First-principles data

When Sn2Se3 (R-3m) is calculated with rVV10, the D(E) averaged from about 0.2 eV below to about 0.2 eV above E_F is 0.465 states/eV per atom, the isotropic shear modulus μ (Hill approximation) is 8.25 GPa, the Young's modulus (Voigt–Reuss–Hill average) is 23.22 GPa, the C11 is 69.53 GPa, the C12 is 34.95 GPa and the C13 is 32.05 GPa.
When MgY2ScN (P4/mmm, tetragonal) is calculated with BLYP, the D(E) averaged from about 0.2 eV below to about 0.2 eV above E_F is 0.737 states/eV per atom.
We ran r2SCAN+rVV10 on PtCu3Ag2 (P-3m1, trigonal) and found that its D(E) averaged from about 0.2 eV below to about 0.2 eV above E_F is 0.315 states/eV per atom.
We ran rMS-RPBEl on Hf2WCu (P4/mmm, tetragonal) (cell parameters taken from Ti2WCu) and found that its D(E) averaged from about 0.2 eV below to about 0.2 eV above E_F is 0.759 states/eV per atom and its Fermi velocity averaged over the Fermi surface is 4.633 10⁵ m/s.
When Ta (Im-3m, cubic) (uniaxial ε_[001] = +2%, ε_⊥ = 0) is calculated with LDA, the D(E) averaged from about 0.2 eV below to about 0.2 eV above E_F is 1.331 states/eV per atom, the Fermi velocity averaged over the Fermi surface is 6.102 10⁵ m/s, the elastic strain energy is 6.300 meV atom⁻¹, the tension-positive uniaxial stress is 5.721 GPa, the orientationally averaged unscreened plasma frequency is 8.790 eV and the unscreened plasma energy in the basal plane is 8.863 eV. When unstrained Ta (Im-3m) is measured, the plasma energy is 7.2 eV (295 K, Drude fit) and the plasma energy is 6.2 eV.
When TaRhIr2 (P4/mmm, tetragonal) is calculated with SCAN, the D(E) averaged from about 0.2 eV below to about 0.2 eV above E_F is 0.352 states/eV per atom and the Fermi velocity averaged over the Fermi surface is 6.256 10⁵ m/s.
When Ti2NbIn (Fm-3m, cubic) is calculated with WC+SOC, the D(E) averaged from about 0.2 eV below to about 0.2 eV above E_F is 0.914 states/eV per atom and the Fermi velocity averaged over the Fermi surface is 3.435 10⁵ m/s.
When A15 Mo3Sn (Pm-3n, cubic) is calculated with r2SCAN-L, the D(E) averaged from about 0.2 eV below to about 0.2 eV above E_F is 0.596 states/eV per atom.
We ran LDA+SOC on SrPtP (P-6m2) and found that its D(E) averaged from about 0.2 eV below to about 0.2 eV above E_F is 0.486 states/eV per atom and its Fermi velocity averaged over the Fermi surface is 5.690 10⁵ m/s.
We ran LAK on MnP-type PdSi (Pnma, orthorhombic) (uniaxially strained by -1.2% along [001]) and found that its D(E) averaged from about 0.2 eV below to about 0.2 eV above E_F is 0.265 states/eV per atom.
When C54-TiSi2 (under biaxial strain of -3.6% in the (001) plane) is calculated with PBEsol, the D(E) averaged from about 0.2 eV below to about 0.2 eV above E_F is 0.364 states/eV per atom, the elastic strain energy is 44.55 meV atom⁻¹ and the half-trace of the in-plane stress tensor (compression negative) is -15.77 GPa.
We ran MS2 on HfCo2In (Fm-3m, cubic) and found that its D(E) averaged from about 0.2 eV below to about 0.2 eV above E_F is 0.556 states/eV per atom, its Fermi velocity averaged over the Fermi surface is 3.347 10⁵ m/s, its degree of spin polarisation around E_F is 6.76 % and its largest local magnetic moment (spin contribution) is 0.812 μB.
We ran LDA on AuZn5 (P-62m, hexagonal) (under an applied pressure of 2.5 GPa) and found that its D(E) averaged from about 0.2 eV below to about 0.2 eV above E_F is 0.161 states/eV per atom.
We ran MS0 on Ti3TaN (Pm-3m, cubic) and found that its D(E) averaged from about 0.2 eV below to about 0.2 eV above E_F is 0.530 states/eV per atom.
We ran r2SCAN on NbAl7 (Fm-3m, cubic) and found that its D(E) averaged from about 0.2 eV below to about 0.2 eV above E_F is 0.548 states/eV per atom.
When Zr2AlC (P6_3/mmc, hexagonal) (cell parameters taken from Ta2AlC) is calculated with r2SCAN+SOC, the D(E) averaged from about 0.2 eV below to about 0.2 eV above E_F is 0.546 states/eV per atom.